We ran HSE on rhombohedral KNbO3 (space group R3m) (-2% biaxial strain in the (0001) plane) and found that its theoretical minimum direct band gap is 4.315 eV. In the lab, AlN (F-43m) shows a smallest direct gap of 5.93 eV (film, spectroscopic ellipsometry). When rocksalt AlN (applied [110]–[001] shear of +2.4%) is calculated with HSE, the theoretical minimum direct band gap is 7.143 eV. When trigonal CsMgSbBr6 (space group P312, trigonal) is calculated with HSE, the theoretical minimum direct band gap is 3.853 eV. When tetragonal BSi2P (space group I-42d, tetragonal) (at 2 GPa) is calculated with PBEsol+D3, the theoretical minimum direct band gap is 0.242 eV. When tetragonal SnGe3S8 (space group P-4, tetragonal) is calculated with DFT-LDA, the theoretical minimum direct band gap is 2.095 eV. We ran GGA-PBEsol on tetragonal InB4N5 (space group I-4m2, tetragonal) and found that its theoretical minimum direct band gap is 1.525 eV. When tetragonal Al3P2As (space group I-4m2, tetragonal) is calculated with HSE, the theoretical minimum direct band gap is 2.596 eV. When triclinic BeAg2GeTe3Se (space group P1, triclinic) (-1.5% (001) biaxial strain) is calculated with HSE, the theoretical minimum direct band gap is 1.374 eV, the energy relative to the unstrained structure is 2.246 meV/atom and the average in-plane stress (tensile positive) is -0.888 GPa.